Simulation summary

[DFT-PBE] S2Se3Sn8Te3 in #25, +2% (010) biaxial strain, out-of-plane dimension fixed: average distance from each atom to its closest neighbor = 2.877 Å, min. Te–1NN distance = 3.036 Å, longest Te–neighbour distance in the first coordination sphere = 3.499 Å
[revPBE] BrHf2PSi2 in #99, using the Hf2Si2PCl cell parameters (remark: doubtful): N(E) within ~0.2 eV of E_F = 0.172 states/eV per atom
[DFT-PBE] BEr3Ni2Zn in #227: enthalpy of formation = -0.24 eV per atom
[DFT-PBE] Cd2MgS3 in #119: enthalpy of formation = -0.89 eV per atom
[HSE06@PBE] Mo3S4Se4W in #156: calculated band gap = 0.95 eV
[DFT (LDA)] LaO3Y in #156, under uniaxial strain of +2.4% in the [1-100] direction: volume per atom = 14.4 Å³ per atom
[rev-vdW-DF2] AlPS4 in #23: minimum optical phonon frequency ω_min at the Γ point (imaginary modes negative) = 77.57 1/cm
[DFT-PBEsol] GaLaO4Sr in #107, +1.5% (110) biaxial strain, out-of-plane dimension fixed: E_strain = 6.027 meV/atom, mean in-plane normal stress in the tension-positive convention = 5.036 GPa
[DFT-PBE] InO6Sc3 in #148 (remark: doubtful): harmonic average of the effective mass of holes over crystal directions = 1.661 m₀
[DFT-PBEsol] S5Se3Sn4 in #8, -2.4% (001) biaxial strain, out-of-plane dimension fixed (remark: doubtful: the gap is so narrow that the bands may be inverted): harmonic average of the effective mass of holes over crystal directions = 0.652 m₀
[PET-OMat-S (machine-learned potential)] FeNbO4 in #65 (remark: not the ground state): isotropic shear modulus μ (Hill approximation) = 78.10 GPa, E_Hill = 205.3 GPa, Poisson's ratio (Hill) = 0.314, longitudinal sound velocity v_l (polycrystalline) = 7.547 km s⁻¹, aggregate shear-wave velocity V_S = 3.927 km s⁻¹, Debye temperature from elastic constants = 577.5 K
[DFT-PBE] PtSe2, 2D sheet, using the PtS2 cell parameters: VBM depth below vacuum = 5.29 eV
[DFT-PBEsol] LaNaO6Zr2 in #44, under uniaxial strain of +2% in the [010] direction: cell parameter a = 5.771 Å, b-axis length = 8.220 Å, unit-cell edge length c = 5.698 Å, ρ = 5.410 g/cm3, average distance from each atom to its closest neighbor = 2.145 Å, min. Zr–1NN distance = 2.069 Å
[DFT-r2SCAN] Al2BiLuO6 in #123, at 6 gigapascals: volume per atom = 9.9 Å³ per atom
[DFT-r2SCAN] SrCaTi2O6 in Cmmm: volume per atom = 11.6 Å³ per atom
[Stillinger-Weber (force field)] Cd2SSe in #26: volume per atom = 26.2 Å³ per atom
[revTPSS] cubic perovskite O3RuSr: N(E) within ~0.2 eV of E_F = 1.008 states/eV per atom, largest local magnetic moment (spin contribution) = 0.000 Bohr magnetons; vs measured: O3RuSr (Pnma): ordered moment 1.4 μB (for Ru, neutron powder diffraction)
[PBEsol+U] Ag6CrO8Si in #146 (remark: doubtful: it relaxed to a cell whose proportions differ from the given one's by over 8%): volume per atom = 13.7 Å³ per atom
[DFT-PBEsol] AlO4Ta in #109: low-frequency dielectric constant = 29.8
[DFT (LDA)] ScBP2 in P-3m1, +1.5% uniaxial strain along [0001]: N(E) within ~0.2 eV of E_F = 0.488 states/eV per atom
[DFT (LDA)] MnO6Sr2Ti in #225: largest local magnetic moment (spin contribution) = 2.497 Bohr magnetons
[DFT-PBEsol] Al3GaN4 in #215: isotropic shear modulus μ (Hill approximation) = 115.7 GPa, E_Hill = 290.7 GPa, C11 = 284.3 GPa, C12 = 155.9 GPa, C44 = 171.6 GPa
[DFT-PBE] wurtzite SZn in #186, biaxially strained by +2.4% in the (0001) plane: volume per atom = 20.9 Å³ per atom; vs measured: unstrained SZn (P63mc): volume 19.81 Å³/atom (diffraction)
[revPBE+D3(BJ)] GeN8Si2Sn3 in #6, biaxially strained by +0.5% in the (100) plane: conduction-band effective mass = 0.24 m₀